Calculated properties

According to r2SCAN, ZnNi6Mn (P4/mmm) has a volume per atom of 11.1 Å³ per atom.
According to r²SCAN+rVV10, C4H8N10O8 (P-1) ((010)-plane biaxial strain: +0.8%) has a volume per atom of 9.4 Å³ per atom. In the lab, unstrained C4H8N10O8 (P-1) shows a volume of 9.79 Å³/atom (296 K, diffraction).
At the LDA level, AlCuAg (Imma) shows a volume per atom of 13.7 Å³ per atom.
According to PBEsol, Fe3As (P63/mmc) has a volume per atom of 11.5 Å³ per atom.
At the r²SCAN-L level, TaHf (Pm-3m) ((001)-plane biaxial strain: -1.5%) shows a volume per atom of 20.0 Å³ per atom.
At the PBEsol level, LaIn2BiSe4 (P2/m) (-1.2% biaxial strain in the (010) plane) shows a volume per atom of 28.7 Å³ per atom.
At the PET-OMat-S (machine-learned potential) level, calcium ferrite-type Al2CaO4 (Pnma) ((001)-plane biaxial strain: +3%) shows a volume per atom of 10.1 Å³ per atom. As measured, unstrained Al2CaO4 (P21/c) has a volume of 12.73 Å³/atom (diffraction).
According to PET-OMat-S (machine-learned potential), Cu7In (Fm-3m) has a volume per atom of 13.1 Å³ per atom.
At the r2SCAN level, AlW2C (P63/mmc) shows a volume per atom of 13.2 Å³ per atom.
According to PET-OMat-S (machine-learned potential), Ru3Co2Al5 (R-3m) (at 6 GPa) has a volume per atom of 12.5 Å³ per atom.
According to SevenNet-l3i5 (machine-learned potential), Sn4Ni3 (C2/m) ([100] axis strained uniaxially by -2.4%) has a volume per atom of 18.1 Å³ per atom. Measurements on unstrained Sn4Ni3 (C2/m) find a volume of 17.86 Å³/atom (diffraction).
According to SevenNet-l3i5 (machine-learned potential), rutile VO2 (P42/mnm) (+1.2% uniaxial strain along [110]) has a volume per atom of 10.4 Å³ per atom. Measurements on unstrained VO2 (P42/mnm) find a volume of 9.77 Å³/atom (diffraction).
According to PBEsol, NiTa3O8 (Cm) has a volume per atom of 12.9 Å³ per atom.
According to EAM (force field), Fe2Ni5Pd5 (Pmm2) (Pmm2 order with 38% unlike pairs) has a volume per atom of 12.8 Å³ per atom.
At the HSE06 level, SnBaLi2STeSe2 (Cm) shows a volume per atom of 28.1 Å³ per atom.
According to PET-OMat-S (machine-learned potential), AuScTe2 (R-3m) has a volume per atom of 26.7 Å³ per atom.